Compound  Space group  System  Theory  Remark  Result  experimental value
orthorhombic Zn2SnSiN4  Pmn2_1, orthorhombic  -  r2SCAN+rVV10  -  net magnetization 0.0 Bohr magnetons per atom  -
(010)-oriented monoclinic Nd2MgZrO6 surface  P2_1/c, monoclinic  -  r2SCAN meta-GGA  -  E_surf 1.4 J/m^2  -
(012)-oriented orthorhombic Ti4ZnGa3 surface  Fmmm, orthorhombic  -  r2SCAN meta-GGA  -  E_surf 1.8 J/m^2  -
rhombohedral Ge3As2Te6  R-3m, rhombohedral  -  the study of doping limits (r2SCAN+rVV10, against HSE06's band edges)  -  E_C − E_F at the n-type doping limit 0.59 eV; p-type Fermi level limit above E_v -0.11 eV  -
monoclinic PrGd7Mo12O48  Cm, monoclinic  -  r2SCAN meta-GGA  4f moments left out; the magnetic order is undecided  maximum local magnetic moment 6.86 Bohr magnetons; magnetic polarization J 0.07 T; energy advantage of parallel spin alignment over the best alternative arrangement 0.0 meV per magnetic atom  -
monoclinic AgSc7B24O48  C2, monoclinic  -  PBE0  the magnetic order is undecided  net magnetization 0.0 Bohr magnetons per atom  -
(100)-oriented tetragonal TbBiO2Cl2 surface  P4mm, tetragonal  -  r2SCAN+rVV10  -  E_surf 1.0 J/m^2  -
Ti10Ga3Sb3  Fmm2  -  r2SCAN meta-GGA  -  formation enthalpy -0.6 eV/atom  -
(112)-oriented tetragonal ThPdGa5 surface  P4/mmm, tetragonal  -  r2SCAN meta-GGA  on (112), with the saddle 0.45 eV below the gas  H2S dissociation barrier starting from the gas-phase molecule at the r2SCAN level 0.00 eV  -
monoclinic TlGd7Mo12O48  Cm, monoclinic  -  HSE06 hybrid DFT  -  calculated band gap E_g 4.0 eV  -
hexagonal CaGa2  P6_3/mmc, hexagonal  -  r2SCAN meta-GGA  -  V/N 21 Å³ per atom  -
orthorhombic Ba2SiO4 (dibarium silicate)  Pnma, orthorhombic  (101) surface  r2SCAN meta-GGA  -  E_surf 0.8 J/m^2  -
rhombohedral Ag16Ta15ReO48  R-3, rhombohedral  -  r2SCAN meta-GGA  -  density 9.27 g/cc; energy relative to the most stable decomposition products 33 meV per atom; cohesive energy per atom 6.02 eV/atom; electronic density of states at the Fermi level N(E_F) 0.00 per eV per atom  -
hexagonal ZrIrSn  P-62m, hexagonal  -  r2SCAN meta-GGA  -  V/N 19 Å³ per atom  volume = 18.88 Å³/atom (diffraction)
(110)-oriented orthorhombic Mg2CdS3 surface  Cmc2_1, orthorhombic  -  r2SCAN+rVV10  -  semilocal IP 6.81 eV; χ (semilocal DFT) 3.61 eV  -
(10-14)-oriented rhombohedral Lu2GeTe surface  R-3m, rhombohedral  -  r2SCAN+rVV10  -  E_surf 0.9 J/m^2  -
(100)-oriented monoclinic CsAlTe3 surface  P2_1/c, monoclinic  -  the study of adsorption in HSE06 (starting from r2SCAN+rVV10's structures)  -  adsorption energy E_ads of H at the HSE06 level 1.08 eV  -
tetragonal Ta2NbN  P4/nmm, tetragonal  -  r2SCAN meta-GGA  -  bulk modulus B_0 244 GPa  -
Al2CS  I-42d  bands: hse06, direction: fastest, kelvin: 300, field: 100, length: 50  ensemble Monte Carlo (on r2SCAN's valleys corrected by HSE06)  -  maximum of the electron velocity–field curve 2.20 10⁷ cm/s; electric field to reach 90% of the maximum electron drift velocity 120 kV/cm; drop in electron drift velocity from its peak to its value at twice the peak field 15 %; v_drift (electrons, F = 100 kV/cm) 1.88 10⁷ cm/s; average electron energy at 100 kV/cm 0.109 eV; electron v_avg from x = 0 to 50 nm under an applied field of 100 kV/cm 1.74 10⁷ cm/s  -
orthorhombic TiCr5  Cmmm, orthorhombic  -  r2SCAN meta-GGA  -  density 6.26 g/cc; energy relative to the most stable decomposition products 67 meV per atom; cohesive energy per atom 3.60 eV/atom; electronic density of states at the Fermi level N(E_F) 0.50 per eV per atom  -
(311)-oriented C15 yttrium dialuminide surface  -  -  the study of adsorption in BEEF-vdW (on RPBE's structures)  -  standard deviation of the oxygen adsorption energy over the BEEF-vdW ensemble 0.42 eV  -
monoclinic Fe7Ge3  C2/m, monoclinic  -  r2SCAN+rVV10  -  bulk modulus B_0 147 GPa  -
(110)-oriented Heusler CuAuZn2 surface  Fm-3m, cubic  -  r2SCAN meta-GGA  -  r2SCAN E_ads(H2O, molecular) -0.37 eV  -
half-Heusler ZrRuSb  -  -  r2SCAN meta-GGA  -  net magnetization 0.0 Bohr magnetons per atom  -
Heusler ScCu2Ga  Fm-3m, cubic  -  r2SCAN meta-GGA  -  V/N 14 Å³ per atom  volume = 14.59 Å³/atom (diffraction)
(10-11)-oriented trigonal PmTiSbO6 surface  P312, trigonal  -  r2SCAN meta-GGA  -  E_surf 1.1 J/m^2  -
hexagonal BaIr2In9  P6/mmm, hexagonal  -  r2SCAN+rVV10  -  formation enthalpy -0.4 eV/atom  -
(101)-oriented orthorhombic PdSnSe2 surface  Pmn2_1, orthorhombic  -  RPBE  relaxed again to a volume 8% larger than its try's  CO adsorption energy (RPBE) -0.26 eV; COOH adsorption energy (RPBE) 0.15 eV; DFT-RPBE adsorption energy of CO relative to that of COOH -0.41 eV  -
(010)-oriented orthorhombic Mo4N3 surface  Imm2, orthorhombic  -  r2SCAN meta-GGA  perhaps lowered by a distortion  E_surf 1.0 J/m^2  -
Ca3SbBr3  Pm-3m  -  HSE06 hybrid DFT  -  calculated band gap E_g 2.5 eV  -
La2Te4O11  C2/c  -  r2SCAN meta-GGA  -  ion-clamped dielectric constant (r²SCAN) 4.24  -
tetragonal AgCu2TaSe4  P-42m, tetragonal  -  r2SCAN meta-GGA  -  V/N 25 Å³ per atom  -